Simulation summary

CFN [No. 44] / HSE06+BSE / lowest direct exciton binding energy: 4.151 eV / E_opt (first bright exciton): 4.415 eV / RI at 589 nm (incl. excitons): 1.511
Ga5Al3Se5S3 [No. 156] / r2SCAN+D3(BJ) / direction-averaged hole mass mh (harmonic mean): 0.584 mₑ
KAlSe2 [I-42d], at 6 GPa / PBEsol / V/N: 23.4 Å³ per atom
Ni3Sn4 [No. 164] / BEEF-vdW (remark: doubtful: it includes the strain energy of another functional's geometry) / E_form: -0.09 eV/atom; vs observed: Ni3Sn4 (C2/m): formation enthalpy = -168 kJ/mol, or -0.249 eV/atom (298 K)
V2NiRh [No. 63], +3% [100] uniaxial strain / HSE06 / DOS within ~0.2 eV of EF: 0.532 states/eV per atom
CaRhFeAsP [No. 44] / mBEEF / E_form: -0.77 eV/atom
NbVI6 [P-31m], +1.5% uniaxial strain along [11-20] / LDA / DOS within ~0.2 eV of EF: 0.812 states/eV per atom / near-EF spin polarization: 71.63 % / max. atomic spin moment ms: 2.031 Bohr magnetons
AuGa [P21/m] / BLYP / DOS within ~0.2 eV of EF: 0.269 states/eV per atom
InAl6BN8 [No. 156] / PBEsol (remark: without LO-TO splitting) / top zone-centre optical mode: 1134 cm^-1
NbCu2CoAl2 [No. 51], -1% [010] uniaxial strain / HSE06 / V/N: 13.1 Å³ per atom
GeIBr2 [No. 12] / TASK / calculated energy gap: 3.11 eV
U2RhCd8 [No. 123] / TM / DOS within ~0.4 eV of EF: 1.067 states/eV per atom
LiTlBr2Cl2 [Cm] / LDA / CBM effective mass: 0.40 mₑ
PbAg2C2O6 [No. 147] / r2SCAN+rVV10 / CBM effective mass: 1.27 mₑ
Zn2Ge3 [C2/m], on the lattice of Mg2Ge3 / HSE12s / DOS within ~0.2 eV of EF: 0.413 states/eV per atom
Ca4N2HBr [No. 166] / rMS-RPBEl / E_form: -0.97 eV/atom
CsRb2AsO4 [No. 121] / PBEsol / calculated energy gap: 3.30 eV
Zn4SiGe3As8 [C2] / LDA / DOS within ~0.4 eV of EF: 0.122 states/eV per atom
UPtCu4 [No. 216] / MACE-MPA-0 (machine-learned potential) / compression modulus: 138 GPa
Bi2SbTe4 [No. 74] / optB86b-vdW / DOS within ~0.4 eV of EF: 0.385 states/eV per atom
VWO4 [No. 31] / LDA / DOS within ~0.4 eV of EF: 0.516 states/eV per atom / near-EF spin polarization: 21.17 % / max. atomic spin moment ms: 1.292 Bohr magnetons
Ga2AlB2N5 [R3m], at 9 GPa / PBEsol / CBM effective mass: 0.42 mₑ
Hg2Cd3Te5 [No. 160] / PBEsol / E_form: -0.28 eV/atom
Zr3Nb3Ir2 [No. 25] / PBEsol / compression modulus: 193 GPa
CdSiN2 [I-42d], +2.4% biaxial strain in the (001) plane, other dimensions held / HSE06 / average nearest-neighbor distance: 1.909 Å / minimum first-shell distance around Cd: 2.331 Å / largest Cd–ligand distance in the first coordination shell: 2.331 Å
Fe2Co5Ni [No. 139], -3% [001] uniaxial strain / PBEsol+DMFT / maximum long-time d-shell magnetic moment in the paramagnetic phase: 1.889 Bohr magnetons / maximum instantaneous local moment of a d shell: 2.405 Bohr magnetons
Ta3Nb3In2 [I4mm] / HSE06 / V/N: 18.7 Å³ per atom
indium(III) sulfide [No. 166] / r2SCAN+D3(BJ) / V/N: 24.2 Å³ per atom; vs observed: In2S3 (R-3c): volume = 21.83 Å³/atom (diffraction)
Mg3Y3Au2Cu [No. 189], ε_biax = +2.4% in the (11-20) plane / LDA / calculated energy gap: 0.00 eV
KVN2 [No. 227] / PBEsol (remark: without LO-TO splitting) / top zone-centre optical mode: 1089 cm^-1
Au5Zn4Ge [No. 123], P = 8 GPa / r2SCAN / DOS within ~0.2 eV of EF: 0.214 states/eV per atom
Mg7Zn [No. 187], +1% [1-100] uniaxial strain, lateral dimensions fixed / HSE12s (remark: doubtful) / DOS within ~0.2 eV of EF: 0.323 states/eV per atom